DFT results

r²SCAN0 predicts that BaSm2CuO5 in Pnma (remark: in its own antiferromagnetic order; 4f moments left out) has a magnetization M of 0.00 μB per atom.
PBE+D3 predicts that europium (Eu) in Im3̄m (remark: in its own antiferromagnetic order) has a magnetization M of 0.00 μB per atom.
MS2 gives L12 TaRh₃ a magnetization M of 0.00 μB per atom.
LAK predicts that cubic GaV₄S₈ has a magnetization M of 0.38 μB per atom. Experimentally, it has a saturation moment per atom of 0.062 μB.
r²SCANh predicts that cobalt monophosphide (CoP) in Pnma has a magnetization M of 0.15 μB per atom.
rVV10 gives LiCa3OsO6 in R-3c (remark: in its own antiferromagnetic order) a magnetization M of 0.00 μB per atom.
BLYP predicts that Cs2AgF4 in Cmce has a magnetization M of 0.14 μB per atom. Experiment gives it a saturation moment per atom of 0.1143 μB (K2NiF4-type layered perovskite, powder, 5 K, field-magnetization scan).
revTPSS predicts that cerium monosilicide (CeSi) in Pnma has a magnetization M of 0.37 μB per atom. In the lab, CeSi (Pnma) shows a saturation moment per atom of 0.875 μB (orthorhombic FeB-type, single crystal).
PBE+D3 gives hcp scandium a magnetization M of 0.00 μB per atom.
OFR2 predicts that Fe3Al in Fm-3m has a magnetization M of 1.52 μB per atom. In experiments on Fe3Al (Fm-3m), the saturation moment per atom is 1.3 μB.
revPBE gives double perovskite Sr₂YbNbO₆ a magnetization M of 0.10 μB per atom.
OFR2 predicts that trinickel silicide (Ni₃Si) in Pm3̄m has a magnetization M of 0.00 μB per atom.